DFT results

Calculations on Sc3In3GaN7 (space group #8) with rSCAN yield a calculated largest energy gap near the Fermi level of 1.042 eV and a calculated E_gap (HOMO-LUMO) of 1.042 eV.
With PBE0@PBE, we obtain for elpasolite cesium sodium lanthanum chloride a calculated largest energy gap near the Fermi level of 7.479 eV and a calculated E_gap (HOMO-LUMO) of 7.479 eV.
With mBJ, we obtain for a neutral Mg interstitial in Mg2Zn3O5 (space group R3m) (30-atom cell) a calculated largest energy gap near the Fermi level of 1.401 eV and a calculated E_gap (HOMO-LUMO) of 1.401 eV. In experiments on Zn0.6Mg0.4O (alloy, wurtzite, P63mc), the optical gap is 4.35 eV (film, 298 K, direct-gap plot, excitonic edge, barrier layer, optical transmittance).
With PBEsol+D3(BJ), we obtain for In2SeS (space group #160) a calculated largest energy gap near the Fermi level of 0.415 eV and a calculated E_gap (HOMO-LUMO) of 0.415 eV.
Calculations on Pb3ZrTi2O9 (space group #99) with PBE yield a calculated largest energy gap near the Fermi level of 1.450 eV and a calculated E_gap (HOMO-LUMO) of 1.450 eV.
Calculations on a neutral Li interstitial in HfZrO4 (space group P-4m2) (24-atom cell) with LDA yield a calculated largest energy gap near the Fermi level of 3.801 eV and a calculated E_gap (HOMO-LUMO) of 0.000 eV.
With PBE+D3(BJ), we obtain for PbCdI4 (space group #156) a calculated largest energy gap near the Fermi level of 1.915 eV and a calculated E_gap (HOMO-LUMO) of 1.915 eV.
With LDA, we obtain for double perovskite Ba2MgWO6 (space group Fm-3m) a calculated largest energy gap near the Fermi level of 2.802 eV and a calculated E_gap (HOMO-LUMO) of 2.802 eV.
Calculations on Sn substituting for Ti (SnTi) in SrPbTi2O6 (space group #25) (1 in 8) with PBEsol yield a calculated largest energy gap near the Fermi level of 2.305 eV and a calculated E_gap (HOMO-LUMO) of 2.305 eV. In the lab, Pb0.5Sr0.5TiO3 (alloy) shows an optical gap of 3.55 eV (film).
Calculations on Zr2SSe3 (space group #156) with HSE06 yield a calculated largest energy gap near the Fermi level of 0.944 eV and a calculated E_gap (HOMO-LUMO) of 0.944 eV.
Calculations on a nanosheet of gallium telluride (under +2.4% of biaxial strain in its plane) with PBE yield a calculated largest energy gap near the Fermi level of 1.117 eV and a calculated E_gap (HOMO-LUMO) of 1.117 eV.
Calculations on Ge substituting for Al (GeAl) in yttrium orthoaluminate (space group #155) (1 in 8) with HSE06 yield a calculated largest energy gap near the Fermi level of 2.394 eV, a calculated E_gap (HOMO-LUMO) of 1.425 eV, a cell spin magnetic moment of 1 Bohr magnetons and a maximum spin magnetic moment on a single atom of 0.194 Bohr magnetons.
Calculations on neutral Sb on the As site (SbAs) (site 4 of 4) in Ga3Al2As4Sb (space group #160) (30-atom cell) with HSEsol yield a calculated largest energy gap near the Fermi level of 0.850 eV and a calculated E_gap (HOMO-LUMO) of 0.850 eV.
With HSE03, we obtain for ScInN2 (space group #6) a calculated largest energy gap near the Fermi level of 1.651 eV and a calculated E_gap (HOMO-LUMO) of 1.651 eV.
Calculations on N substituting for O (3-fold site) in ZnWO4 (space group P2/c) (12.5% N) with B3LYP (remark: doubtful) yield a calculated largest energy gap near the Fermi level of 2.326 eV.
Calculations on neutral O at an interstitial site (O_i) in Na2ThF6 (space group #189) (27-atom cell) with r2SCANh yield a calculated largest energy gap near the Fermi level of 5.576 eV and a calculated E_gap (HOMO-LUMO) of 5.576 eV.
Calculations on Ag3IBr2 (space group P-3m1) with HSE06 yield a calculated largest energy gap near the Fermi level of 1.830 eV and a calculated E_gap (HOMO-LUMO) of 1.830 eV.
Calculations on a neutral Sc vacancy (site 2 of 3) in Sc3InGa2N6 (space group Cm) (24-atom cell) with PBEsol (remark: doubtful: the moment doesn't fit the electron count, so bands are partly filled on this k-mesh) yield a calculated largest energy gap near the Fermi level of 1.556 eV and a calculated E_gap (HOMO-LUMO) of 0.000 eV.
With PBE+D3(BJ), we obtain for Ge substituting for Si (GeSi) in rutile-type silica (1 in 8) a calculated largest energy gap near the Fermi level of 4.587 eV and a calculated E_gap (HOMO-LUMO) of 4.587 eV. In experiments on undoped SiO2 (P42/mnm), the optical gap is 8.75 eV (single crystal, 290 K, optical absorption threshold).
Calculations on Cd substituting for Na (CdNa) (site 2 of 3) in NaAgCl2 (space group #156) (16.7% Cd) with PBE yield a calculated largest energy gap near the Fermi level of 0.496 eV and a calculated E_gap (HOMO-LUMO) of 0.000 eV.
Calculations on neutral As on the P site (AsP) in CuPt-ordered In2PAs (28-atom cell) with HSE06 yield a calculated largest energy gap near the Fermi level of 0.919 eV and a calculated E_gap (HOMO-LUMO) of 0.919 eV.
Calculations on a neutral Sc vacancy defect (VSc) (site 2 of 2) in Sc3InN4 (space group #47) (32-atom cell) with LDA (remark: doubtful: the moment doesn't fit the electron count, so bands are partly filled on this k-mesh) yield a calculated largest energy gap near the Fermi level of 1.041 eV and a calculated E_gap (HOMO-LUMO) of 0.000 eV.
Calculations on neutral P on the Al site (PAl) (site 2 of 3) in Ga2Al3P4As (space group #8) (30-atom cell) with HSE06@PBE yield a calculated largest energy gap near the Fermi level of 1.190 eV and a calculated E_gap (HOMO-LUMO) of 0.523 eV.
Calculations on a neutral S vacancy defect (VS) in 2H-tungsten disulfide (24-atom cell) with HSE06 yield a calculated largest energy gap near the Fermi level of 0.836 eV and a calculated E_gap (HOMO-LUMO) of 0.836 eV. In the lab, undoped WS2 (layer-type, P63/mmc) shows a band gap of 1.35 eV.
Calculations on a neutral Cs vacancy defect (VCs) in tetragonal cesium bifluoride (space group #140) (32-atom cell) with PBE yield a calculated largest energy gap near the Fermi level of 6.706 eV and a calculated E_gap (HOMO-LUMO) of 0.000 eV.
With HSEsol, we obtain for neutral S on the Mg site (SMg) (site 7 of 8) in magnesium sulfide (space group #156) (64-atom cell) a calculated largest energy gap near the Fermi level of 1.895 eV and a calculated E_gap (HOMO-LUMO) of 1.895 eV.
Calculations on Ba3ZrSn2O9 (space group #164) with PBEsol yield a calculated largest energy gap near the Fermi level of 2.825 eV and a calculated E_gap (HOMO-LUMO) of 2.825 eV.
With HSE06, we obtain for N substituting for O (NO) (site 1 of 2) in SnSiO4 (space group #20) (1 in 16) (remark: doubtful) a calculated largest energy gap near the Fermi level of 3.128 eV.
With r2SCAN0, we obtain for neutral S on the Se site (SSe) in CuAlSSe (space group #8) (under -2.25% of biaxial strain in the (11-20) plane (on the ordered crystal's own axes), 36-atom cell) a calculated largest energy gap near the Fermi level of 1.806 eV and a calculated E_gap (HOMO-LUMO) of 1.806 eV.
Calculations on Mo2S3Se (space group #25) with r2SCAN+D3(BJ) yield a calculated largest energy gap near the Fermi level of 0.842 eV and a calculated E_gap (HOMO-LUMO) of 0.842 eV. When Mo2S3Se (alloy, P63/mmc) is measured, the optical gap is 1.79 eV (1 layer, photoluminescence).
With PBE, we obtain for Ge substituting for Al (GeAl) (site 5 of 5) in In2Al5P7 (space group #8) (1 in 15) a calculated largest energy gap near the Fermi level of 0.770 eV and a calculated E_gap (HOMO-LUMO) of 0.000 eV.
Calculations on S substituting for N (SN) (next to 1 Ga and 3 In) in InGaN2 (space group #156) (under +1% of biaxial strain in the (0001) plane (on the ordered crystal's own axes), 1 in 18) with PBEsol yield a calculated largest energy gap near the Fermi level of 0.209 eV and a calculated E_gap (HOMO-LUMO) of 0.000 eV. As measured, In0.5Ga0.5N (alloy, wurtzite, P63mc) has a band gap of 1.75 eV (film, 295 K, optical absorption).